Simulation summary

- Ag2InGaSeTe3 [P1]: DFT-HSE06 density 5.771 g/cm³, mean distance to the nearest neighbour 2.603 Å, lattice constant a 6.337 Å, lattice constant b 6.397 Å, lattice constant c 7.551 Å, mean distance from In to its 4 nearest neighbours 2.759 Å
- MgCN2 [R-3m], +2.25% biaxial strain in the (0001) plane, other dimensions held: HSE06+BSE binding energy of the lowest direct exciton 1.252 eV, refractive index at 589 nm with excitons 1.922
- NiBi2 [#12], under 1 GPa pressure: PET-OMAD-S (machine-learned potential) (remark: without LO-TO splitting) top optical phonon 209 cm⁻¹
- Sr4As2ClBr [#10]: DFT-PBEsol (remark: doubtful) static permittivity 14.6
- Mg3Zn3S2Te4 [#156]: HISS calculated band gap 1.84 eV
- ordered Ga0.25Al0.75N [#156], under 5 GPa pressure: DFT-r2SCAN volume 10.4 Å³ per atom
- Ta2AgAl [#139]: DFT-r2SCAN density 12.19 g/cm³, mean distance to the nearest neighbour 2.775 Å, lattice constant a 3.925 Å, lattice constant c 8.786 Å, mean distance from the Ag site to its 12 nearest neighbours 2.889 Å
- CsRb2MgBr5 [#71]: r2SCAN+D3(BJ) calculated band gap 4.55 eV
- Mg3Zn2Te5 [I-4m2]: DFT-r2SCAN calculated smallest direct gap 2.235 eV
- BaNiO3 [P63mc], +3% uniaxial strain along [11-20]: DFT-r2SCAN (remark: doubtful) lowest optical phonon at the zone centre (negative if imaginary) 26.86 cm⁻¹, mean electronic relative permittivity 5.490, long-wavelength refractive index (mean over directions) 2.343
- germanium-I, under 1 GPa pressure: DFT-PBEsol (remark: without LO-TO splitting) top optical phonon 291 cm⁻¹ [experiment: Ge (diamond cubic, Fd-3m) at ambient pressure: highest zone-centre phonon = 300.5 cm⁻¹ (300 K, micro-Raman spectroscopy)]
- Mg3O2Se [#71]: DFT-PBEsol volume 13.1 Å³ per atom